Computed values

| crystal | symmetry | method | compression modulus [GPa] | experimental value |
|---|---|---|---|---|
| MoRh$_{2}$O$_{6}$ | P4$_{2}$/mnm | r2SCAN+U | 261 | - |
| YLuRbSbO$_{6}$ | C2 | r²SCAN | 65 | - |
| SnCu$_{3}$ | P6$_{3}$/mmc | r²SCAN | 125 | SnCu3 (Pmmn): bulk modulus = 113.8 GPa (ultrasonic pulse-echo) |
| Al$_{3}$ScO$_{6}$ | Cm | r²SCAN | 184 | - |
| Be$_{3}$CaTeO$_{7}$ | P6$_{3}$mc | r²SCAN | 150 | - |
| Sn$_{3}$Li$_{8}$Na$_{4}$P | Pm-3m | r²SCAN | 29 | - |
| PtSi2 | Fm-3m | r²SCAN | 168 | - |
| LiBa2Sr2CeCd4As7 | R3m | r²SCAN | 51 | - |